Simulation summary

PBE gives the (11-20) surface plane of WC-type molybdenum mononitride (space group P-6m2) (4.3 Å film) a work function Φ of 4.10 eV. As measured, MoN (phase not stated) has a work function of 5.33 eV (capacitor top electrode material).
PBEsol predicts that the (001) surface of Ru2GeSi (space group P21) (14.5 Å film) has a work function Φ of 4.66 eV.
r2SCAN predicts that the (311) surface plane of copper (14.0 Å film) has a work function Φ of 4.46 eV. As measured, it has a work function of 4.42 eV ((311) face).
LDA predicts that the (110) surface of NbAs (space group I41md) (6.1 Å film) has a work function Φ of 4.11 eV.
PBEsol gives the (100) surface plane of Ag2NiSn (space group P4/nmm) (8.4 Å film) a work function Φ of 4.50 eV.
PBE predicts that As substituting for S in a sheet of WS2 (1 in 24) has a work function Φ of 5.53 eV.
PBEsol+D3(BJ) gives a (0001)-oriented slab of silver (about 7 Å thick, with In for the outermost Ag) a work function Φ of 3.87 eV.
PBEsol predicts that a (001)-oriented slab of Y2Al3As2 (about 14 Å thick (on the ordered crystal's own axes), with P for the outermost As) has a work function Φ of 3.54 eV.
r2SCAN predicts that the (010) surface plane of CoNiGeSi (space group Pmn2_1) (15.8 Å film) has a work function Φ of 4.82 eV.
TPSS predicts that the (100) surface plane of CuTe2I (space group P2_1/c) (7.9 Å film) has a work function Φ of 4.73 eV.
PBEsol+D3(BJ) gives As_Te in a sheet of Sb2Se2Te (25% As) a work function Φ of 5.49 eV.
PBE predicts that the (0001) surface of Au2Cu (space group P-3m1) (13.3 Å film) has a work function Φ of 4.90 eV.
WC predicts that the (100) surface plane of FeCoB2 (space group Pmn2_1) (7.5 Å film) has a work function Φ of 4.94 eV.
PBEsol gives an ultrathin sheet of 1T-titanium diselenide (space group P-3m1) (1 layer) a work function Φ of 5.36 eV.
LDA gives the (0001) surface of V2Mn (space group P-3m1) (7.8 Å film) (remark: doubtful) a work function Φ of 4.07 eV.
PBE gives the (100) surface plane of BaAl4 (space group I4/mmm) (13.7 Å film) a work function Φ of 3.45 eV.